{"compound": "intermetallic Ni3Pd", "space_group": "Fm-3m", "method": "PBE", "remark": "without LO-TO splitting", "highest phonon wavenumber at q = 0 (without LO–TO splitting) [cm⁻¹]": 225}
{"compound": "Mg2CuGeO4", "space_group": "Cm", "system": "ε_[001] = -1.5%, uniaxial", "method": "optB88-vdW", "volume [Å^3/atom]": 11}
{"compound": "LaAlO3 (lanthanum aluminum oxide)", "space_group": "Imma", "method": "PET-OMat-S (machine-learned potential)", "volume [Å^3/atom]": 11, "expt.": "LaAlO3 (Pm-3m): volume 11.11 Å³/atom (diffraction)"}
{"compound": "Hf2ZrTaSe8 (hafnium zirconium tantalum selenide)", "system": "atomically thin sheet, uniaxial strain εyy = -1%, y in-plane and ⊥ shortest lattice vector", "method": "PET-OMat-S (machine-learned potential)", "strain energy Es [meV atom⁻¹]": 0.785, "uniaxial stress as force per unit width (positive for tension) [N/m]": -0.653}
{"compound": "BaSrCuO3", "space_group": "Imm2", "method": "PBE", "remark": "doubtful: it includes the strain energy of another functional's geometry", "E_f [eV/atom]": -2.0}
{"compound": "ordered Mg0.5Zn0.5F2", "space_group": "I41/amd", "system": "pressure: 2.5 GPa", "method": "PBE", "electron effective mass m* [m0]": 0.47}
{"compound": "LaIrSi3 (lanthanum iridium silicide)", "space_group": "I4mm", "method": "MACE-MPA-0 (machine-learned potential)", "minimum optical phonon frequency ω_min at the Γ point (imaginary modes negative) [cm⁻¹]": 104.0}
{"compound": "SbGaPAs", "space_group": "P3m1", "method": "PBEsol", "minimum optical phonon frequency ω_min at the Γ point (imaginary modes negative) [cm⁻¹]": 29.45}
{"compound": "Pb2O3", "space_group": "Cmcm", "system": "+1% uniaxial strain along [100]", "method": "PBEsol", "volume [Å^3/atom]": 15, "expt.": "unstrained Pb2O3 (P21/c): volume 15.28 Å³/atom (diffraction)"}
{"compound": "VZr2CN2", "space_group": "P3m1", "method": "PET-OMat-S (machine-learned potential)", "c44 [GPa]": 159.7, "Poisson's ratio (Voigt–Reuss–Hill average)": 0.248, "polycrystalline longitudinal sound velocity [km/s]": 8.045, "transverse acoustic velocity vT in polycrystalline form [km/s]": 4.659, "ΘD (elastic) [K]": 687.3}
{"compound": "TaC (tantalum carbide)", "space_group": "P63/mmc", "method": "PBE", "volume [Å^3/atom]": 13, "expt.": "TaC (Fm-3m): volume 11.04 Å³/atom (diffraction)"}
{"compound": "NaLaI4 (sodium lanthanum iodide)", "space_group": "Pmc21", "method": "PET-MAD-S 1.6 (machine-learned potential)", "volume [Å^3/atom]": 40}
{"compound": "Hf5Zr2N7 (hafnium zirconium nitride)", "space_group": "C2/m", "system": "(010) in-plane biaxial strain of -1%", "method": "PBE", "volume [Å^3/atom]": 12}
{"compound": "MnTiO3-II", "system": "(0001) in-plane biaxial strain of -3%", "method": "r2SCAN", "highest spin magnetic moment among all atomic sites [μB]": 4.360, "strain energy Es [meV atom⁻¹]": 22.00, "average in-plane stress (σxx + σyy)/2 (tensile > 0) [GPa]": -10.92, "expt.": "unstrained MnTiO3 (R3c): ordered moment 3.9 μB (for Mn, 2 K, neutron diffraction)"}
{"compound": "ordered W0.5Mo0.5Se0.5Te1.5", "space_group": "P3m1", "system": "(0001) in-plane biaxial strain of +1%", "method": "rev-vdW-DF2", "calculated lowest direct bandgap [eV]": 0.617}
{"compound": "cristobalite-type BPO4", "space_group": "I-4", "system": "(001) in-plane biaxial strain of +0.75%", "method": "MACE-MPA-0+D3(BJ) (machine-learned potential)", "remark": "without LO-TO splitting", "highest phonon wavenumber at q = 0 (without LO–TO splitting) [cm⁻¹]": 1084}
{"compound": "EuTl4Te3 (europium thallium telluride)", "space_group": "I4/mcm", "method": "PBE+U", "total magnetic moment per atom [μ_B/atom]": 0.0}
{"compound": "SrVSb2", "space_group": "I4/mmm", "method": "PBEsol", "remark": "not the ground state", "volume [Å^3/atom]": 26}
{"compound": "Cd2HgTe3 (cadmium mercury telluride)", "space_group": "C222", "system": "(001) in-plane biaxial strain of +2%", "method": "PET-OMAD-S (machine-learned potential)", "volume [Å^3/atom]": 35}
{"compound": "InGaAlP3 (indium gallium aluminum phosphide)", "space_group": "Imm2", "method": "PBEsol", "total (electronic + ionic) dielectric constant": 13}
{"compound": "B2AsSb", "space_group": "P3m1", "method": "PBE", "remark": "without LO-TO splitting", "highest phonon wavenumber at q = 0 (without LO–TO splitting) [cm⁻¹]": 651}
{"compound": "ordered Sc0.5In0.5N", "space_group": "R-3m", "method": "PBEsol", "minimum optical phonon frequency ω_min at the Γ point (imaginary modes negative) [cm⁻¹]": 133.2, "average high-frequency dielectric constant": 9.109, "directionally averaged long-wavelength refractive index": 3.018, "signed birefringence (nε − nω)": -0.080}
{"compound": "Na2La2Sn3O10 (sodium lanthanum tin oxide)", "space_group": "I4/mmm", "method": "PBEsol", "calculated lowest direct bandgap [eV]": 1.914}
{"compound": "ordered Zr0.25Ti0.75O2", "space_group": "Cm", "method": "r2SCAN", "volume [Å^3/atom]": 13}